Simulation summary

Within PBEsol+D3(BJ), tetragonal SrHg2Sn2 (I4/mmm) is found to have a D(E) averaged from about 0.2 eV below to about 0.2 eV above EF of 0.298 states/eV per atom.
CaFe2O4-type SrSc2O4 was studied in rMS-RPBEl (remark: doubtful: it includes the strain energy of another functional's geometry), where its formation enthalpy equals -3.21 eV per atom.
hexagonal NaScTe2 (P63/mmc) was studied in MACE-MPA-0 (machine-learned potential), where its formation enthalpy equals -1.20 eV per atom.
Mg3Sc4Hf (P4/mmm) was studied in PET-OMat-S (machine-learned potential), where its lowest Γ-point phonon frequency excluding acoustic modes (imaginary reported as negative) equals 58.83 cm^-1.
CdSnGe2P4 (I-4) was studied in r²SCAN, where its D(E) averaged from about 0.2 eV below to about 0.2 eV above EF equals 0.291 states/eV per atom.
Within HSE, tetragonal HfRu2P2 (I4/mmm) is found to have a stiffness matrix element C33 of 444.6 GPa, a stiffness matrix element C44 of 82.53 GPa, a Poisson's ratio (Voigt–Reuss–Hill average) of 0.299, a longitudinal sound speed in the polycrystalline material of 6.220 km s⁻¹, an isotropic aggregate VS of 3.330 km s⁻¹ and a Debye temperature ΘD from the average sound velocity of 456.2 K.
Within GGA-PBEsol, hexagonal VWGe (P-62m) is found to have a B0 of 226 GPa.
Within LDA, Co2Fe3 (C2/m) (-1.2% biaxial strain in the (001) plane) is found to have a magnetization M of 2.29 μB/atom.
monoclinic Sc4GeO8 (C2/m) was studied in GGA-PBEsol, where its formation enthalpy equals -3.11 eV per atom.
orthorhombic SiH3Br (Cmc21) (at 2 gigapascals) was studied in r2SCAN+D3(BJ), where its V/N equals 14.7 Å3/atom.
Ta2IrPtCu2Al2 (P-4m2) was studied in PET-MAD-S 1.6 (machine-learned potential) (remark: without LO-TO splitting), where its highest Γ-point phonon frequency equals 313 cm^-1.
rhombohedral Sr4MgTe5 (R-3m) was studied in HSE, where its calculated smallest direct gap equals 2.918 eV and its orientationally averaged effective hole mass (harmonic average) equals 0.408 m₀.
Within PET-MAD-S 1.6 (machine-learned potential), cubic TiIrZn2 (F-43m) is found to have a formation enthalpy of -0.47 eV per atom.
HfSc3Ni2 (Fmm2) was studied in SevenNet-0 (machine-learned potential) (remark: without LO-TO splitting), where its highest Γ-point phonon frequency equals 179 cm^-1.
Within MACE-MPA-0 (machine-learned potential), Ru3Ni (Pmm2) is found to have a V/N of 13.2 Å3/atom.
orthorhombic InSbSe3 (Cmc21) (+1.5% uniaxial deformation along [100]) was studied in LDA, where its V/N equals 25.6 Å3/atom.
FeCuN (P4/nmm) was studied in HSE, where its magnetization M equals 1.41 μB/atom.
rhombohedral ordered Na0.5K0.5H (R3m) was studied in vdW-DF, where its average electron effective mass equals 0.50 m₀.
Within GGA-PBEsol, tetragonal ScSbSe (P4/nmm) is found to have a V/N of 23.2 Å3/atom.
tetragonal AgCuSc2Se4 (I-42m) (+0.75% uniaxial deformation along [001]) was studied in PET-OMAD-S (machine-learned potential), where its V/N equals 25.0 Å3/atom.
Within GGA-PBEsol, SrGaN (P4/nmm) is found to have a formation enthalpy of -0.66 eV per atom.
Within HISS, cubic La3AlO (Pm-3m) (lattice parameters set to La3SnO values) is found to have a calculated Eg of 0.00 eV.
tetragonal Na2KPO4 (I-42m) was studied in MACE-MPA-0 (machine-learned potential), where its V/N equals 14.6 Å3/atom.
Within GGA-PBEsol, rhombohedral GaAl3BAs5 (R3m) ((0001) plane strained biaxially by +1.5%) is found to have a calculated smallest direct gap of 0.171 eV.
orthorhombic Ba2MgAu (Amm2) was studied in HSE, where its calculated Eg equals 0.00 eV.
tetragonal VGeSb (I4mm) was studied in r²SCAN, where its lowest Γ-point phonon frequency excluding acoustic modes (imaginary reported as negative) equals 141.5 cm^-1.
orthorhombic BaAu2ZnIn (F222) was studied in PET-MAD-S 1.6 (machine-learned potential), where its V/N equals 24.6 Å3/atom.
Within SevenNet-l3i5 (machine-learned potential), orthorhombic BiPO4 (Cmcm) is found to have a V/N of 13.8 Å3/atom. In experiments on BiPO4 (P21/m), the volume is 13.44 Å³/atom (diffraction).
Within HSE, AlSiTe3 (C2/m) (on the lattice of InSiTe3) is found to have a calculated Eg of 1.66 eV.
Within GGA-PBEsol, tetragonal K2CdSiTe4 (I-42m) (applied [110]–[001] shear of +3.6%) (remark: doubtful) is found to have a mean clamped-ion dielectric constant of 7.377 and a direction-averaged n(0) of 2.716.
orthorhombic LiO2Cl (Cmcm) (at 1 gigapascals) was studied in rev-vdW-DF2 (remark: doubtful: the differences between the cells may be largely numerical noise or rounding), where its lowest Γ-point phonon frequency excluding acoustic modes (imaginary reported as negative) equals 43.97 cm^-1.
Within HSE, PtNiGeSi (Pmm2) (at 5 GPa) is found to have a D(E) averaged from about 0.2 eV below to about 0.2 eV above EF of 0.169 states/eV per atom and a Fermi-surface average of vF of 8.019 10⁵ m/s.